Simulation summary

When Pb2ZrTiO6 (P4mm) is calculated with GW (G0W0@PBE), the calculated VBM–CBM gap is 2.96 eV.

When Mg3P2 (Pn-3m) is calculated with DFT (r2SCAN), the density is 2.093 g/cm³, the mean NN distance is 2.590 Å, the cell length a is 5.982 Å and the average distance from the Mg site to its 4 nearest neighbors is 2.590 Å. Measurements on it find a = 5.92 Å (diffraction). Measurements on Mg3P2 (Ia-3) find a density of 2.055 g/cm³.

We ran DFT-PBEsol on monoclinic Pb₄MgS₄Se (Cm) and found that its enthalpy of formation is -0.69 eV atom⁻¹.

When trigonal ordered Cd₀.₅Hg₀.₅Se (P3m1) is calculated with PBE+D3(BJ), the calculated VBM–CBM gap is 0.00 eV.

When orthorhombic Ga₃SbN₄ (Amm2) is calculated with DFT-PBE (remark: doubtful: it includes the strain energy of another functional's geometry), the enthalpy of formation is 0.08 eV atom⁻¹.

We ran DFT-PBEsol on rhombohedral TeSO₆ (R-3) (pressurized to 3 GPa) (remark: without LO-TO splitting) and found that its highest Γ-point phonon frequency is 791 cm⁻¹.

When a sheet of Hf₃VSe₈ is calculated with DFT-PBE (remark: doubtful), the enthalpy of formation is -1.17 eV atom⁻¹.

We ran SCAN on orthorhombic Si₄C₃Ge (Pmm2) (remark: doubtful: it includes the strain energy of another functional's geometry) and found that its enthalpy of formation is 0.37 eV atom⁻¹.

When half-Heusler NbCoSn ((001) biaxial strain, ε = -1.5%) is calculated with DFT-PBE, the strain energy Es is 8.439 meV atom⁻¹ and the mean in-plane stress σ∥ (positive = tensile) is -5.077 GPa.

When NiCu (Pm-3m) is calculated with DFT-PBE, the magnetization M is 0.10 μB/atom.

When cubic CsI (Fm-3m) (+3% biaxial strain parallel to (111), zero out-of-plane strain) is calculated with HSE06@PBE, the calculated VBM–CBM gap is 4.79 eV. In the lab, unstrained CsI (Pm-3m) shows a band gap of 6.2 eV.

We ran SevenNet-l3i5 (machine-learned potential) on orthorhombic VWO₅ (Pmn2₁) and found that its Hill shear modulus is 47.59 GPa, its isotropic Young's modulus in the Voigt–Reuss–Hill (VRH) scheme is 127.5 GPa, its Hill-averaged Poisson ratio is 0.340, its polycrystalline longitudinal elastic wave velocity vl is 5.937 km s⁻¹, its transverse elastic wave velocity in the polycrystal is 2.924 km s⁻¹ and its θD from elastic constants is 411.4 K.

We ran DFT-PBEsol on monoclinic Ag₃In₃Bi₂ (Pm) (pressurized to 4.5 GPa) and found that its atomic volume is 22.1 Å^3/atom.

We ran DFT-PBE on hexagonal MgIr₆Ga₆ (P6/mmm) (keeping the MgCo₆Ga₆ lattice) and found that its N(E) within ~0.4 eV of EF is 0.586 states/eV per atom.

When orthorhombic TiSiO₄ (Cmmm) (keeping the GeSiO₄ lattice) is calculated with r²SCAN+rVV10, the calculated VBM–CBM gap is 1.55 eV.

When KNa3Ga6 (I4mm) (-1.5% biaxial strain in the (001) plane) is calculated with PET-MAD-S 1.6 (machine-learned potential), the strain energy Es is 3.099 meV atom⁻¹ and the mean in-plane stress σ∥ (positive = tensile) is -1.401 GPa.

We ran DFT-PBEsol on rhombohedral Mn₂ZrPbO₆ (R3) (keeping the Mn₂ZrSnO₆ lattice) and found that its magnetization M is 0.20 μB/atom.

When Ca2SbPO6 (Fm-3m) is calculated with DFT-PBE, the atomic volume is 12.2 Å^3/atom.

We ran hybrid DFT (HSE06) on alpha-quartz SiO2 (P3221) and found that its calculated VBM–CBM gap is 7.52 eV. In experiments on SiO2 (P3221), the band gap is 8.9 eV (α-quartz).

We ran DFT-PBEsol on orthorhombic CuSnO₂ (Imma) ((100) biaxial strain, ε = +1%) and found that its maximum distance from O to its first-shell neighbors is 1.934 Å and its lattice strain Δd/d0 of the (100) planes is -0.341 %.

When wurtzite GaAs (P63mc) (-0.75% uniaxial strain along [11-20]) is calculated with revPBE, the atomic volume is 24.8 Å^3/atom. Measurements on unstrained GaAs (F-43m) find a volume of 22.59 Å³/atom (diffraction).

We ran r²SCAN+rVV10 on monoclinic RbLiMn₃O₆ (C2) and found that its maximum site-projected spin moment is 3.680 μB.

We ran PET-OMAD-S+D3(BJ) (machine-learned potential) on BiTaO4 (I41/amd) (-2% uniaxial strain along [001]) and found that its atomic volume is 15.2 Å^3/atom. Measurements on unstrained BiTaO4 (Pnna) find a volume of 13.72 Å³/atom (diffraction).

When orthorhombic NiAl₂F₉ (Cmcm) is calculated with PBE+U, the atomic volume is 13.2 Å^3/atom.

We ran DFT-PBEsol on L10 TiAl and found that its N(E) within ~0.2 eV of EF is 0.899 states/eV per atom.

When tetragonal ordered W₀.₅Mo₀.₅Ge₀.₂₅Si₁.₇₅ (P4mm) is calculated with PET-OMat-S (machine-learned potential), the enthalpy of formation is -0.35 eV atom⁻¹.

When CdZn3O4 (Amm2) is calculated with rSCAN, the electron effective mass is 0.15 m_e.

We ran DFT-PBEsol on MnFePtNi5 (Immm) and found that its maximum distance from Ni to its first-shell neighbors is 2.532 Å.

We ran DFT-PBEsol on tetragonal ordered TlBr₀.₅I₀.₅ (P4/mmm) and found that its hole effective mass (harmonic mean over directions) is 0.293 m_e, its Hill shear modulus is 7.26 GPa, its isotropic Young's modulus in the Voigt–Reuss–Hill (VRH) scheme is 19.34 GPa, its elastic constant C11 is 29.25 GPa and its elastic constant C12 is 23.01 GPa.

We ran DFT-PBE on trigonal CsRbZrF₆ (P-3m1) (+1.5% strain applied along the [1-100] axis) and found that its electron effective mass is 3.54 m_e.

We ran PET-OMAD-S (machine-learned potential) on tetragonal NaLiTe (P4/nmm) and found that its lowest zone-centre optic mode frequency (negative when imaginary) is 68.48 cm⁻¹.

We ran DFT (LDA) on rhombohedral NaYAsBr (R3m) (pressurized to 8 GPa) and found that its ΔV/V0 is -14.91 %.